DFT results

1. tantalum niobium sulfide TaNbS5 in Pmn2_1, orthorhombic: PBE hole mass (harmonic mean over directions) 0.984 m_e
2. tantalum manganese boride TaMn2B6 in P6/mmm, hexagonal: MACE-MPA-0 (machine-learned potential) formation energy -0.45 eV/atom
3. GaBCO, two-dimensional structure: HSE06 calculated smallest direct gap 2.761 eV
4. TaLi2SbO6 in R-3, rhombohedral: PBE (remark: doubtful: it includes the strain energy of another functional's geometry) formation energy -2.08 eV/atom
5. L10 CuNi: rSCAN mean Fermi velocity 3.296 10⁵ m/s
6. hafnium tin sulfide HfSnS4 in Cmmm, orthorhombic, -2.4% biaxial strain in the (001) plane: r2SCAN density of states within about 0.2 eV of the Fermi level 0.051 states/eV per atom, energy relative to the unstrained cell 11.27 meV/atom, mean in-plane stress, positive in tension -3.283 GPa
7. cubic TiPbO3: PBEsol lowest optical phonon at the zone centre (negative if imaginary) -153.3 cm⁻¹, mean electronic relative permittivity 8.598, long-wavelength refractive index (mean over directions) 2.932, birefringence (extraordinary less ordinary index) 0.000 [observed: TiPbO3 (P4mm): electronic permittivity = 7 (300 K), refractive index = 2.668 (ceramic, at 633 nm, 300 K, ellipsometry)]
8. Pb2SrHfO6 in Fm-3m: SevenNet-l3i5 (machine-learned potential) lowest optical phonon at the zone centre (negative if imaginary) -213.6 cm⁻¹
9. I2O5 in P21/c: r2SCAN lattice constant a 11.04 Å, lattice constant b 5.068 Å, lattice constant c 8.229 Å, density 5.045 g/cm³, mean distance to the nearest neighbour 1.816 Å, β of the conventional cell 107.3 ° [observed: a = 11.036, b = 5.063, c = 8.135 Å (diffraction, on the paper's own axes), density = 5.08 g/cm³]
10. GeSiC2 in P-6m2, hexagonal, P-6m2 order with 50% unlike pairs: PBE0@PBE calculated band gap 2.86 eV
11. GaB4N3P2 in R3m, rhombohedral, +2% biaxial strain in the (0001) plane: GFN1-xTB (tight binding) volume 10.0 Å³/atom
12. magnesium sulfide MgS2 in R-3m, rhombohedral, started as R-3m: PBE (remark: doubtful) mean electronic relative permittivity 6.031, long-wavelength refractive index (mean over directions) 2.456
13. zirconium ruthenium carbide ZrRuC in P-62m, hexagonal: PET-OMat-S (machine-learned potential) lowest optical phonon at the zone centre (negative if imaginary) 147.4 cm⁻¹
14. CsLiZnF4 in P4/mmm, at 2 GPa: PBE hole mass (harmonic mean over directions) 1.642 m_e
15. Na3SbS3 in R3c, at 2 GPa: HSE06@PBE calculated smallest direct gap 3.467 eV
16. InSn intermetallic in Cmme, orthorhombic: PBE volume 28.0 Å³/atom
17. strontium titanium ruthenium oxide Sr2TiRuO6 in I4/m, tetragonal, +1.6% biaxial strain in the (001) plane: SevenNet-0 (machine-learned potential) energy relative to the unstrained cell 4.417 meV/atom, mean in-plane stress, positive in tension 3.517 GPa
18. tungsten titanium ruthenium oxide WTiRu2O8 in P2/m, monoclinic: LAK density of states within about 0.4 eV of the Fermi level 0.481 states/eV per atom
19. GeSi3 in Pmm2, orthorhombic, at 2 GPa: PBE hole mass (harmonic mean over directions) 0.194 m_e
20. tin platinum telluride SnPtTe4, two-dimensional structure, +1.2% biaxial strain in its plane: HSE03 ionization potential 5.10 eV
21. hafnium zirconium titanium oxide HfZr2TiO8 in C2/m, monoclinic: LAK volume 12.4 Å³/atom
22. sodium thallium oxide NaTlO in P6_3mc, hexagonal: r2SCAN volume 20.0 Å³/atom
23. GaSc2PAs2 in P-6m2, hexagonal: r2SCAN (remark: doubtful: it includes the strain energy of another functional's geometry) formation energy -0.67 eV/atom
24. Ba2TiPbO6 in Amm2: PBEsol electron effective mass 0.56 m_e
25. MoSeTe in Imm2, orthorhombic, Imm2 order with 65% unlike pairs: BLYP (remark: doubtful: it includes the strain energy of another functional's geometry) formation energy -0.36 eV/atom
26. Ge7Se6Te in C2/m, monoclinic: LDA formation energy -0.18 eV/atom
27. Si2CGe in Pm, monoclinic, -1.5% biaxial strain in the (001) plane: PBEsol volume 14.5 Å³/atom
28. BiCuNH in R3m, rhombohedral: LDA volume 12.9 Å³/atom
29. cesium rubidium chloride CsRbCl8 in Pc, monoclinic: AM05 (remark: doubtful: it includes the strain energy of another functional's geometry) formation energy -0.82 eV/atom
30. Na2Ti3VO9 in C2/m: PBE+U lattice constant a 17.24 Å, lattice constant b 3.763 Å, lattice constant c 12.13 Å, β of the conventional cell 106.2 °
31. TaW4Ru3 intermetallic in Cmmm, orthorhombic, on the lattice of TaW4Mo3: WC density of states within about 0.2 eV of the Fermi level 1.241 states/eV per atom
32. HgB2TiO6 in R-3, rhombohedral, +0.75% biaxial strain in the (0001) plane: MACE-MPA-0 (machine-learned potential) energy relative to the unstrained cell 1.040 meV/atom, mean in-plane stress, positive in tension 2.040 GPa